crystal, symmetry, system, method, volume [Å³/atom], measured
antiperovskite Ni₃ZnC, -, (001) plane strained biaxially by +1.6%, CHGNet 0.3.0 (machine-learned potential), 10.8, -
CoNi₃, C2/m, -, DFT-r2SCAN, 10.5, -
Ni₂AuZn₃, P4/mmm, -, DFT-PBEsol, 12.8, -
lead diselenide (PbSe₂), Pa-3, -, rev-vdW-DF2, 32.3, -
wurtzite InAs, P63mc, +1.6% uniaxial strain along [0001], DFT-r2SCAN, 28.8, unstrained InAs (F-43m): volume 27.79 Å³/atom (diffraction)
Co₄PtNi, P6/mmm, under 9 GPa, DFT-HSE06, 11.6, -
La₂YCd, P4/mmm, -, PET-OMAD-S (machine-learned potential), 29.2, -
SnO, Pca21, -, DFT (LDA), 17.5, SnO (P4/nmm): volume 17.46 Å³/atom (diffraction)
RbBeAs, P-6m2, -, SCAN, 24.3, -
hexagonal Al₄SiC₄, -, uniaxial [11-20] strain of +2.25%, DFT-PBEsol, 11.4, "unstrained Al4SiC4 (P63mc): volume 11.20 Å³/atom (298 K, diffraction)"
ZnMg₃SeTe₃, Pmm2, -, DFT-PBEsol, 30.1, -
Mg₂Zn₃O₅, I-4m2, -, rigid-ion Morse (force field), 11.8, -
SrAs, Immm, -, PET-OMat-S (machine-learned potential), 33.3, -
Ga₄SbAs₃, Cm, -, MACE-MPA-0 (machine-learned potential), 25.2, -
In₄NSbAs₂, Pmm2, -, SevenNet-l3i5 (machine-learned potential), 26.7, -
CoCu₂Ag₂, P3m1, under 16 GPa, HISS, 14.2, -
Mg5InSi, P4/mmm, -, r2SCAN+D3(BJ), 21.5, -
SrZrNi2, P4/mmm, -, PET-OMat-S (machine-learned potential), 19.9, -
Ta₂VMo, Fm-3m, -, DFT-HSE06, 16.1, -
Nb₃TiMo₄, P4/mmm, -, HSEsol, 15.9, -
InGaN₂, I-42d, (001) plane strained biaxially by -1%, DFT-PBEsol, 13.2, -
Y2PtTe, R3m, -, DFT-PBEsol, 26.4, -
Al2B2As3P, Pm, -, DFT-PBEsol, 17.1, -
Sr2La2Ag2Se5S, C2/m, -, DFT-r2SCAN, 27.7, -